First-principles data

Q: What does MACE-MPA-0 (machine-learned potential) give for InAlO3 (R3c)?
A: The B_0 is 167 GPa.

Q: What does PET-MAD-S 1.6 (machine-learned potential) give for Zn2STe (P3m1)?
A: The B_0 is 58 GPa.

Task: estimate the DFT (r2SCAN) result for Rb2SbNbO6 (Fm-3m).
Answer: B_0 180 GPa

Task: estimate the PBE+D3(BJ) result for Sc2TeSe (P3m1).
Answer: B_0 50 GPa

Task: estimate the PW91 result for bcc tantalum.
Answer: B_0 197 GPa
Experiment gives it a bulk modulus of 197.8 GPa (polycrystal, ultrasonic interferometry with X-ray diffraction to 12 GPa).

Q: What does PET-OMat-S (machine-learned potential) give for FeCrGe (P-62m) (remark: doubtful: it relaxed to a cell whose proportions differ from the given one's by over 8%)?
A: The B_0 is 115 GPa.

Task: estimate the PET-MAD-S 1.6 (machine-learned potential) result for AlGa5InSb7 (R3m).
Answer: B_0 47 GPa

Task: estimate the MACE-MPA-0 (machine-learned potential) result for WTi2HfO8 (Imm2).
Answer: B_0 186 GPa

Q: What does MACE-MPA-0 (machine-learned potential) give for TiNb4C2N3 (P-6m2)?
A: The B_0 is 341 GPa.

Task: estimate the PET-OMAD-S (machine-learned potential) result for GaSc3C (Pm-3m).
Answer: B_0 97 GPa

Task: estimate the SevenNet-l3i5+D3(BJ) (machine-learned potential) result for InSc5N6 (P2/m).
Answer: B_0 203 GPa

Task: estimate the optB88-vdW result for 1T-HfSe2 (P-3m1).
Answer: B_0 34 GPa